DFT results

Compound	Symmetry	experiment	Theory	Remark	Result
Pt₇SnSb₂	#139	-	r²SCAN	-	field gradient Vzz (Sn) 1.79 ×10²¹ V/m²; field gradient's asymmetry (Sn) 0.00; field gradient Vzz (Sb) -5.18 ×10²¹ V/m²; field gradient's asymmetry (Sb) 0.00; quadrupole coupling size (Sb) 68.1 MHz; highest NQR line (Sb) 20.4 MHz
NbMnSi	P-62m	-	r²SCAN	-	interband ε2 (3 eV) 15; interband ε2 (5 eV) 9.8
Cs₂MoCl₄F₂	#12	-	r²SCAN+U+rVV10 shifted to the HSE06 gap	-	calculated onset above band gap 1.48 eV; onset of direct absorption at 10 per μm 3.64 eV; direct absorption at 589 nm 0.043 per μm; efficiency of an ideal solar cell 0.5 μm thick by direct absorption 1.4 %
Sr₃InGa₃	#12	-	r²SCAN	-	states at the Fermi level per eV per atom of its element (Sr 4d) 0.45; states at the Fermi level per eV per atom of its element (In 5s) 0.020; states at the Fermi level per eV per atom of its element (In 5p) 0.25; states at the Fermi level per eV per atom of its element (Ga 4s) 0.024; states at the Fermi level per eV per atom of its element (Ga 4p) 0.64
BaMg₂BiSb	#156	-	r²SCAN+rVV10	-	distance to the next valence band 0.00 eV
Ca₅Pd₂In	#140	-	r²SCAN	-	width of hyperbolic range 0.00 eV; mean interband ε2 from 800 to 2500 nm 38
TlMgMnBr₅	#15	-	r²SCAN+U+rVV10	-	mean spins with what they induce (Mn) 5 μB
Sc2RhPuO8	Cmmm	-	r²SCAN+U	-	mean Bader charge (Sc) 2.13 e; mean Bader charge (Rh) 1.74 e; mean Bader charge (Pu) 2.69 e; mean Bader charge (O) -1.09 e
La₂ZrSe₅	#62	-	r²SCAN+rVV10	-	mean Bader basin volume (La) 20.9 Å³; mean Bader basin volume (Zr) 13.6 Å³; mean Bader basin volume (Se) 28.6 Å³
Mn₂OF₃	#12	-	r²SCAN+U	-	net magnetic moment 1.2 μB per atom
Sr2Ir3Al9	Cmcm	-	r²SCAN	metallic, and in good metals electrons carry most of the heat	bulk over shear modulus 1.52; longitudinal sound speed 5.59 km/s; transverse sound speed 3.31 km/s; mean sound speed 3.66 km/s; Debye temperature 419 K; minimum lattice thermal conductivity 1.0 W/(m K)
ordered Ba₁.₅Ca₀.₅Sb	#71	-	r²SCAN+rVV10	-	volume 40 Å³ per atom
Fe(BF4)F	C2/c	-	r²SCAN+U	-	mean Bader basin volume (Fe) 10.1 Å³; mean Bader basin volume (B) 1.0 Å³; mean Bader basin volume (F) 15.3 Å³
spinel tritin tetranitride	#227	band gap = 1.6 eV (powder, soft X-ray absorption and emission spectroscopy), band gap = 1.6 eV (γ, spinel, direct, approximate)	GW (G₀W₀@r²SCAN)	-	calculated least direct gap 1.58 eV; quasiparticle weight at valence top 0.76; quasiparticle weight at conduction bottom 0.81; calculated band gap with spin-orbit coupling 1.58 eV; calculated least direct gap with spin-orbit coupling 1.58 eV
KSrRhO₃	#12	-	HSE06	-	calculated band gap 0.0 eV
ScGaO₃	#148	-	r²SCAN shifted to the HSE06 gap	-	refractive index at long wavelengths 1.96; electronic permittivity 3.86; refractive index at 589 nm 2.00; birefringence at long wavelengths 0.054; birefringence at 589 nm 0.057; Abbe number 45
NbCuZnGa	#47	-	r²SCAN	-	mean interband ε2 from 800 to 2500 nm 20
Nb₁₂RhPt₃	#47	-	r²SCAN	-	reflectance (450 nm) 66 %; reflectance (550 nm) 66 %; reflectance (633 nm) 65 %; reflectance (650 nm) 66 %
BaMoN₃	#12	-	r²SCAN + SOC	-	r2SCAN gap with the coupling 0.68 eV
RbCaCrO4	P21/m	-	r²SCAN+U	-	hole mass (along b) 3.9 m_e
CaAu₂Zn₉	#141	-	r²SCAN	-	electrons per atom (filled shells, Au 5d) 9.8; band centre from the Fermi level (filled shells, Au 5d) -5.29 eV; electrons per atom (filled shells, Zn 3d) 10; band centre from the Fermi level (filled shells, Zn 3d) -7.59 eV
CsCdVBr6	C2	-	r²SCAN+U+rVV10	-	calculated least direct gap 1.51 eV
Ba3Ga2Bi4	C2/c	-	r²SCAN+rVV10	-	hole mass (at 19° from the normal to the ab plane) 0.088 m_e; hole mass (at 19° from a) 0.44 m_e; hole mass (along b) 0.63 m_e
C₂₂H₁₄BrN₃	#9	-	r²SCAN+rVV10	-	hole mass (along c) 6.4 m_e
C₆H₁₀Br₂HgN₂S₄	#2	-	r²SCAN+rVV10 shifted to the HSE06 gap	-	refractive index at 589 nm (at 28° from a) 1.82; refractive index at 589 nm (at 43° from b) 2.07; refractive index at 589 nm (at 47° from b) 2.13
Zr₂FeIr₉	#123	-	r²SCAN	-	formation energy -0.5 eV per atom
orthorhombic perovskite sodium metaantimonate	-	-	r²SCAN	-	nearest neighbours (Sb–O) 1.98 Å; nearest neighbours (Na–O) 2.29 Å
Ba₂CuZn₂P₃	#194	-	r²SCAN	-	bulk modulus 64 GPa
CuAl₂AsSe₂	#119	-	r²SCAN	-	field gradient Vzz (Cu) -1.40 ×10²¹ V/m²; field gradient's asymmetry (Cu) 0.00; quadrupole coupling size (Cu) 7.43 MHz; highest NQR line (Cu) 3.71 MHz; field gradient Vzz (Al) -0.84 ×10²¹ V/m²; field gradient's asymmetry (Al) 0.42
C6H7NO3	P21/m	-	r²SCAN+rVV10	-	electrons per atom (filled shells, C 2p) 2.6; band centre from the valence band top (filled shells, C 2p) -4.47 eV; electrons per atom (filled shells, H 1s) 0.7; band centre from the valence band top (filled shells, H 1s) -4.55 eV; electrons per atom (filled shells, O 2p) 4.2; band centre from the valence band top (filled shells, O 2p) -3.86 eV
Hf₇Pt₃	#186	-	r²SCAN	-	states at Fermi level with spin-orbit coupling 0.86 per eV per atom; cohesive energy with spin-orbit coupling 6.50 eV/atom
Na₃SnSi₃O₉F	#12	-	r²SCAN	-	calculated least direct gap slope with log volume -5.42 eV; hydrostatic bulk modulus 71.7 GPa